Task: estimate the r2SCAN+rVV10 result for C$_{22}$H$_{10}$Cl$_4$N$_2$ [P$\bar{1}$].
Answer: volume 11.8 Å³ per atom
Experiment gives C22H10Cl4N2 (P-1) a volume of 12.57 Å³/atom (174 K, diffraction).

Task: estimate the r2SCAN result for Fe$_4$Co$_2$SiGe [P$\bar{4}$m2].
Answer: volume 11.1 Å³ per atom

Q: What does PET-OMAD-S (machine-learned potential) give for Li$_2$InGaSe$_4$ (lithium indium gallium selenide) [I$\bar{4}$2m]?
A: The volume is 23.4 Å³ per atom.

Q: What does LDA give for TiVInC (titanium vanadium indium carbide) [P6$_3$mc]?
A: The volume is 13.4 Å³ per atom.

Q: What does rev-vdW-DF2 give for PtAlIn intermetallic [P4/nmm] (uniaxial [100] strain of +1.5%)?
A: The volume is 20.0 Å³ per atom.

Q: What does HSE06 give for CoPt$_5$Si$_3$ (cobalt platinum silicide) [I$\bar{4}$m2]?
A: The volume is 14.6 Å³ per atom.

Task: estimate the PBEsol result for HfCo$_2$Ni$_2$In$_3$ intermetallic [P$\bar{4}$m2].
Answer: volume 14.8 Å³ per atom

Q: What does r2SCAN+D3(BJ) give for Nb2CSe2 [R-3m]?
A: The volume is 17.3 Å³ per atom.

Task: estimate the r2SCAN+SOC result for Ag$_9$Au intermetallic [Pmmm].
Answer: volume 17.3 Å³ per atom

Q: What does BEEF-vdW give for CaSn$_2$Te$_3$ (calcium tin telluride) [P$\bar{3}$m1] ((0001) biaxial strain, ε = -1%)?
A: The volume is 34.0 Å³ per atom.

Task: estimate the PET-MAD-S 1.6 (machine-learned potential) result for BaSr$_4$O$_5$ (barium strontium oxide) [C2/m].
Answer: volume 18.0 Å³ per atom

Task: estimate the MACE-MPA-0 (machine-learned potential) result for TaNb$_2$Ru$_8$Co intermetallic [Cm] ((001) biaxial strain, ε = -0.5%).
Answer: volume 14.6 Å³ per atom